Simulation summary

Measurements on RuSi (P213) find a band gap of 0.26 eV (electrical transport). Calculations on monoclinic RuSi (ruthenium monosilicide) (space group C2/m, no. 12) with GAM yield a calculated band gap of 0.00 eV. With r2SCAN, we obtain for tetragonal Au2AgZn (space group P4/mmm, no. 123) (P = 12 GPa) a change in volume of -7.239 %. With PBEsol, we obtain for Li2GeSeTe (space group P21/m) a formation energy of -0.69 eV/atom. Calculations on monoclinic In2Si2O7 (indium pyrosilicate) (space group P21/c, no. 14) with r²SCAN+D3(BJ) yield a calculated band gap of 3.59 eV.